Calculations on orthorhombic Ta2Nb3C2N3 (#38) (+2.4% biaxial strain in the (001) plane) with DFT (PBEsol) yield an electronic density of states near the Fermi level (within about 0.2 eV) of 0.508 states/eV per atom, an elastic strain energy of 26.71 meV atom⁻¹ and an average in-plane stress (tensile positive) of 15.91 GPa.
With DFT (PBEsol), we obtain for trigonal ordered Ga0.75Al0.25N (#156) (+0.8% uniaxial strain along [0001]) a unit cell dimension a of 3.159 Å, a c of 10.36 Å, a mass density of 5.418 g/cm^3, an average nearest-neighbor distance of 1.928 Å, a shortest Ga–neighbor distance in the first coordination shell of 1.938 Å and a largest Ga–ligand distance in the first coordination shell of 1.967 Å.
With PBE+U, we obtain for monoclinic Sr3Ni10O17 (#12) a highest spin moment of any atom of 2.020 μ_B.
With DFT (PBEsol), we obtain for tetragonal Sr2TiSnO6 (#87) (-1.5% biaxial strain in the (100) plane) an elastic strain energy of 6.407 meV atom⁻¹ and an average in-plane stress (tensile positive) of -5.339 GPa.
With DFT (PBEsol), we obtain for monoclinic LiAgH2O2 (#6) an electronic density of states near the Fermi level (within about 0.2 eV) of 0.037 states/eV per atom.
Calculations on ScBi3O6 (P-3m1) with MACE-MPA-0 (machine-learned potential) yield a heat of formation of -1.8 eV per atom.
With rev-vdW-DF2, we obtain for hexagonal NbWS4 (#187) (-1.6% biaxial strain in the (0001) plane) a unit cell dimension a of 3.192 Å, a c of 12.29 Å, a mass density of 6.204 g/cm^3, an average nearest-neighbor distance of 2.434 Å, a shortest W–neighbor distance in the first coordination shell of 2.419 Å and a largest W–ligand distance in the first coordination shell of 2.419 Å.
As measured, Ta2O5 (Pmmm) has a volume of 12.73 Å³/atom (diffraction). Calculations on Ta2O5 (Cmmm) with PET-OMat-S+D3(BJ) (machine-learned potential) yield a V/N of 14 A^3/atom.
Calculations on Hf4SSe7 (Cm) with PBE+D3(BJ) yield a V/N of 24 A^3/atom.
With DFT (PBEsol), we obtain for monoclinic ordered Hf0.5Zr0.25Ti0.25O2 (#10) a calculated Eg of 2.3 eV.
Calculations on monoclinic ordered In0.5Ga0.25Al0.25N (#6) with DFT (PBE) yield a shortest N–neighbor distance in the first coordination shell of 1.901 Å and a largest N–ligand distance in the first coordination shell of 2.204 Å.
With DFT (PBE), we obtain for orthorhombic In4AlGaAs6 (#21) a unit cell dimension a of 6.021 Å, a unit cell dimension b of 18.15 Å, a c of 6.022 Å, a mass density of 5.074 g/cm^3 and an average nearest-neighbor distance of 2.587 Å.
Calculations on tetragonal LuTaPtZn (#99) with DFT (r2SCAN) yield an electronic density of states near the Fermi level (within about 0.2 eV) of 0.637 states/eV per atom and an average Fermi velocity of 4.004 10⁵ m/s.
Calculations on orthorhombic Fe3CoNi (#42) with DFT (PBEsol) yield a largest Co–ligand distance in the first coordination shell of 2.423 Å.
With DFT (r2SCAN), we obtain for ScAlSb2 (P3m1) (at 4 GPa) a calculated direct band gap of 1.402 eV.
With DFT-LDA, we obtain for trigonal Sn3SSeTe (#156) a V/N of 27 A^3/atom.
With GLLB-SC, we obtain for orthorhombic SnPbO3 (#38) (-1.2% biaxial strain in the (001) plane) an electron effective mass of 0.33 mₑ.
Calculations on cubic K3As (potassium arsenide) (#225) (-1% biaxial strain in the (110) plane) with PET-OMat-S (machine-learned potential) yield an elastic strain energy of 0.695 meV atom⁻¹ and an average in-plane stress (tensile positive) of -0.329 GPa.
Calculations on monoclinic Pb5HgSTe5 (#8) with DFT (PBEsol) yield a calculated direct band gap of 0.869 eV.
With DFT (PBEsol), we obtain for orthorhombic BaSrMn2O5 (#26) (spins alternating (010) planes) a net magnetization of 0.0 μ_B/atom.
Calculations on trigonal ordered In0.5Ga1.5BSb3 (#156) with DFT (PBEsol) yield a heat of formation of 0.2 eV per atom.
Calculations on RuPtRh2Al8 (C2/m) with revPBE yield an electronic density of states near the Fermi level (within about 0.4 eV) of 0.397 states/eV per atom.
As measured, ZrH2 (I4/mmm) has a formation enthalpy of -40.4 kcal/mol (single crystal, 298.15 K). With MACE-MPA-0 (machine-learned potential), we obtain for epsilon-zirconium dihydride (remark: doubtful: it relaxed to a cell whose proportions differ from the given one's by over 8%) a heat of formation of -0.6 eV per atom.
Calculations on cubic Cd2Ge (#225) with revTPSS yield a heat of formation of 0.1 eV per atom.